Calculated properties

When SrV2O5 (space group Pmmn) is calculated with HSE06 hybrid DFT, the volume is 13.5 Å³/atom. When Li2AgF6 (space group P42/mnm) is calculated with HSE06 hybrid DFT, the volume is 11.5 Å³/atom. When Cr2B (space group I4/mcm) is calculated with r2SCAN meta-GGA, the volume is 9.2 Å³/atom. Experiment gives Cr2B (I4/mcm) a volume of 9.67 Å³/atom (diffraction). We ran r2SCAN meta-GGA on V3Si2O8 (space group No. 64) and found that its volume is 10.0 Å³/atom. We ran r2SCAN meta-GGA on HfGa3 (space group No. 139) and found that its volume is 16.7 Å³/atom. When Sr3CuRhO6 (space group No. 15) is calculated with r2SCAN meta-GGA, the volume is 13.6 Å³/atom. We ran r2SCAN meta-GGA on pyrochlore La2Ir2O7 and found that its volume is 13.1 Å³/atom. When CaTi2SnO6 (space group Amm2) is calculated with HSE06 hybrid DFT, the volume is 12.9 Å³/atom. We ran r2SCAN meta-GGA on Ba5Y3Se8 (space group No. 166) and found that its volume is 30.8 Å³/atom. When neptunium(IV) oxide (space group No. 225) is calculated with r2SCAN meta-GGA, the volume is 13.3 Å³/atom. When it is measured, the volume is 13.37 Å³/atom (diffraction). We ran r2SCAN meta-GGA on Y2MnS4 (space group No. 36) and found that its volume is 21.6 Å³/atom. When pekovite (SrSi2B2O8) is calculated with r2SCAN meta-GGA, the volume is 11.1 Å³/atom. Experiment gives it a volume of 11.08 Å³/atom (diffraction). When Sr2ZnS3 (space group No. 62) is calculated with r2SCAN+rVV10, the volume is 23.3 Å³/atom. When Li3BiO4 (space group No. 13) is calculated with r2SCAN meta-GGA, the volume is 10.2 Å³/atom. When Sn2Te3 (space group R-3m) is calculated with rev-vdW-DF2, the volume is 31.7 Å³/atom. We ran r2SCANh on thortveitite-type indium germanate (space group No. 12) and found that its volume is 12.9 Å³/atom. When it is measured, the volume is 12.54 Å³/atom (diffraction).